First-principles data

HSE predicts that Al$_4$ZrC$_4$ (space group P$\bar{3}$m1) has an E$_f$ of -0.4 eV/atom.

Experiment gives SrSi2 (I41/amd) a formation enthalpy of -120.9 kJ/mol (298 K, Knudsen effusion mass spectrometry and weight loss). r²SCAN predicts that SrSi$_2$ (space group P6/mmm) has an E$_f$ of -0.4 eV/atom.

r²SCAN predicts that the (112) surface of Cr5B4 (space group P42/mmc) has a workfunction of 5.0 eV.

r²SCAN gives CaRe8Ru47 (space group P-6m2) a bulk elastic modulus of 329 GPa.